Computed values

[PET-OMAD-S (machine-learned potential)] GaSe in P-6m2 (remark: doubtful: it includes the strain energy of another functional's geometry): formation energy = -0.55 eV per atom; vs experimental value: formation enthalpy -159 kJ/mol, or -0.824 eV/atom (298 K)
[GGA-PBE] Ga3Al2N2Sb3 in R3m, #160: formation energy = 0.02 eV per atom